Computed values

rock-salt HfN [Fm-3m] was studied in WC, where its average DOS within approximately ±0.2 eV of the Fermi level equals 0.305 states/eV per atom and its Fermi velocity averaged over the Fermi surface equals 10.87 10⁵ m/s.
Within revPBE, wurtzite cuprous chloride ([1-100] axis strained uniaxially by +0.8%) is found to have an average volume per atom of 21.7 Å^3/atom. As measured, unstrained CuCl (P63mc) has a volume of 21.25 Å³/atom (diffraction).
GeBiSbTe4 [P2] ((001)-plane biaxial strain: -1.2%) was studied in DFT-PBE, where its elastic strain energy equals 1.434 meV atom⁻¹ and its average in-plane stress (tensile positive) equals -0.526 GPa.
Within PET-MAD-S 1.6 (machine-learned potential), In6PAs5 [Cm] is found to have a heat of formation of -0.38 eV atom⁻¹.
VNbC2 [P-6m2] ((0001)-plane biaxial strain: -4.5%) was studied in MACE-MPA-0 (machine-learned potential), where its elastic strain energy equals 71.46 meV atom⁻¹ and its average in-plane stress (tensile positive) equals -26.08 GPa.
Ag2F3 [R-3c] was studied in DFT-r2SCAN, where its heat of formation equals -1.20 eV atom⁻¹.
In2GaAlO6 [R3] was studied in DFT-PBE, where its m_e* equals 0.22 m0.
Within SevenNet-0 (machine-learned potential), ordered Si0.5Ge0.125Sn0.375 [Cm] ((001)-plane biaxial strain: -1.5%) (remark: doubtful: it relaxed to a cell whose proportions differ from the given one's by over 8%) is found to have an elastic strain energy of 2.564 meV atom⁻¹ and an average in-plane stress (tensile positive) of -1.070 GPa.
Within DFT-PBE, tetragonal indium monotelluride [I4/mcm] ([110] axis strained uniaxially by -0.75%) is found to have an average volume per atom of 33.1 Å^3/atom. When unstrained InTe (Fm-3m) is measured, the volume is 29.22 Å³/atom (diffraction).
Within revPBE, PbSrTi2O6 [P4/mmm] (at 10 GPa) is found to have an average volume per atom of 11.9 Å^3/atom.
Sr2SBr2 [Ibam] was studied in DFT-PBE, where its average volume per atom equals 36.6 Å^3/atom.
Within DFT-PBEsol, Y2InGaO6 [P-6m2] (at 16 GPa) is found to have an a of 3.495 Å, a cell parameter along the c axis of 11.44 Å, a crystallographic density D_x of 6.288 g/cm³ and a mean NN distance of 2.004 Å.
Within PBE+D3(BJ), ScSbSe2Te [R3m] ((0001)-plane biaxial strain: -0.8%) is found to have a lattice strain Δd/d_0 of the (0001) planes of 0.537 %.
Within DFT-PBEsol, Hf2ZrNbN4 [Cmmm] ([001] axis strained uniaxially by -3%) is found to have an average DOS within approximately ±0.2 eV of the Fermi level of 0.343 states/eV per atom, an elastic strain energy of 12.09 meV atom⁻¹ and a σ_uniaxial (tensile > 0) of -11.65 GPa.
CrTaS4 [P-6m2] (at 2 GPa) was studied in DFT (LDA), where its average DOS within approximately ±0.2 eV of the Fermi level equals 0.437 states/eV per atom.
Within PET-OMat-S (machine-learned potential), ZrNiSi2 [P4mm] is found to have a Hill-averaged shear modulus G_H of 57.96 GPa, a Hill-averaged Young's modulus of 148.9 GPa and a highest Γ-point phonon frequency of the simulation cell of 338.4 1/cm.
Within LAK, lanthanum arsenide [P63/mmc] (NiAs-type input structure) is found to have a calculated band-gap energy of 0.29 eV.
KO4I [F-43m] (on the lattice of RbO4I) was studied in DFT-PBE, where its mean NN distance equals 2.119 Å and its avg. NN distance at the K site (12 neighbors) equals 3.547 Å.
tiemannite (mercuric selenide) ((001)-plane biaxial strain: -0.75%) was studied in Stillinger-Weber (force field), where its elastic strain energy equals 0.622 meV atom⁻¹ and its average in-plane stress (tensile positive) equals -0.475 GPa.
Within DFT-PBEsol, thortveitite-type indium disilicate ([100] axis strained uniaxially by +1.2%) is found to have a calculated band-gap energy of 2.83 eV.
Within DFT-PBE, KTiOSe [Pmm2] ((100)-plane biaxial strain: -1.5%) is found to have an average DOS within approximately ±0.2 eV of the Fermi level of 0.451 states/eV per atom, a Fermi velocity averaged over the Fermi surface of 1.808 10⁵ m/s, a spin polarisation near the Fermi level of 96.32 % and a maximum local spin moment of 0.808 Bohr magnetons.
Within DFT-PBE, ordered In0.5Al0.5N [P3m1] ([0001] axis strained uniaxially by +3%) is found to have a mean transverse strain ε_trans of -0.647 %.
A sheet of SnCdSe2 (in the SnGeSe2 lattice) was studied in DFT-PBE, where its mean NN distance equals 2.692 Å, its separation of the outermost nuclei along the surface normal equals 2.960 Å and its avg. NN distance at the Cd site (3 neighbors) equals 2.660 Å.
Within DFT-r2SCAN, zirconium mononitride [P63/mmc] ([0001] axis strained uniaxially by -1%) is found to have an average DOS within approximately ±0.2 eV of the Fermi level of 0.250 states/eV per atom, an elastic strain energy of 1.944 meV atom⁻¹ and a σ_uniaxial (tensile > 0) of -5.167 GPa.
MnRuAs [P-62m] was studied in DFT (LDA), where its total magnetic moment per atom equals 1.25 μB per atom. Measurements on MnRuAs (P-62m) find a saturation moment per atom of 1.32 μB (powder, saturation magnetization).
Pd3NiGe4 [Pm] was studied in DFT-PBE, where its heat of formation equals -0.35 eV atom⁻¹.
GeSi3O8 [Immm] (+1.5% shear strain between [010] and [001]) was studied in DFT-PBE, where its calculated direct gap E_g,dir equals 3.402 eV.
Within DFT-PBEsol, SrNbO3 [I4/mcm] is found to have an average volume per atom of 12.9 Å^3/atom. As measured, SrNbO3 (Pnma) has a volume of 13.07 Å³/atom (diffraction).
WZ aluminum arsenide was studied in MACE-MPA-0 (machine-learned potential), where its frequency of the lowest Γ-point optical mode (negative values denote imaginary frequencies) equals 86.00 1/cm.
GeMoP2F4 [Amm2] was studied in PBE+D3(BJ) (remark: doubtful), where its unit cell dimension b equals 8.729 Å and its cell parameter along the c axis equals 6.683 Å.
Sn3As4 [P-43m] was studied in DFT-PBE, where its VRH Poisson's ratio equals 0.258, its polycrystalline longitudinal sound velocity equals 3.405 km/s, its polycrystalline transverse sound velocity equals 1.944 km/s and its Θ_D (elastic) equals 209.8 K.
Within DFT (LDA), CuCdGaO3 [P3m1] (at 8 GPa) is found to have an average DOS within approximately ±0.2 eV of the Fermi level of 0.619 states/eV per atom.